Computed values

Calculations on the (010) surface of MoAg (P21/m) (6.1 Å film) with DFT-PBEsol yield an electronic density of states near the Fermi level (within about 0.2 eV) of 0.882 states/eV per atom.
Calculations on the (010) facet of yttrium niobate (Imm2) (6.6-Å-thick slab) with DFT-r2SCAN yield an E_surf of 0.76 J/m^2.
With DFT-PBEsol, we obtain for the (110) facet of thortveitite-type indium disilicate (10.5-Å-thick slab) an E_vac − E_VBM of 7.17 eV.
Calculations on the (11-20) facet of Co3Si2 (P-6m2) (5.6-Å-thick slab) with DFT (LDA) yield an electronic density of states near the Fermi level (within about 0.2 eV) of 1.135 states/eV per atom, a degree of spin polarisation around EF of -28.16 % and a maximum spin magnetic moment on a single atom of 0.625 μB.
With DFT-r2SCAN, we obtain for the Cu_Au defect in purple plague (AuAl2) (on 1 of 16 sublattice sites) a substitution energy E_sub of 0.85 eV.
Calculations on a neutral C interstitial in L12 TaIr3 (Pm-3m) (32-atom cell, Ir-rich) with DFT (LDA) (remark: doubtful: it includes the strain energy of another functional's geometry) yield an E_form of 1.46 eV.
Experiment gives SnO (P4/nmm) a formation enthalpy of -285.8 kJ/mol (298 K, Barin thermochemical tables). With DFT (LDA), we obtain for alpha-tin monoxide (remark: doubtful: it includes the strain energy of another functional's geometry) an enthalpy of formation of -1.52 eV atom⁻¹.
With PBE+D3(BJ), we obtain for TiMoS4 (P-6m2) an enthalpy of formation of -1.12 eV atom⁻¹.
Calculations on the V_Se⁰ defect (next to 1 Ta and 2 W) in a sheet of TaWSe4 (periodic cell with 36 atoms) with DFT-PBE yield a thickness t measured between outermost atomic centres of 3.643 angstrom, an average displacement of first-nearest-neighbor atoms away from the defect site of -0.138 angstrom and a largest displacement magnitude among host-lattice atoms of 0.245 angstrom.
Calculations on Ta2Mo3 (Fmmm) with LDA (VWN) yield an electronic density of states near the Fermi level (within about 0.2 eV) of 0.574 states/eV per atom.
With DFT-r2SCAN, we obtain for the V_As⁰ defect (site 3 of 6) in ScBAs2 (Cm) (periodic cell with 36 atoms) an electronic density of states near the Fermi level (within about 0.4 eV) of 0.307 states/eV per atom.
In experiments on bulk CdTe (F-43m), the band gap is 1.45 eV (298 K). Calculations on the (110) surface of zinc-blende CdTe (F-43m) (13.6 Å film) with DFT-r2SCAN yield a calculated minimum direct band gap of 1.650 eV.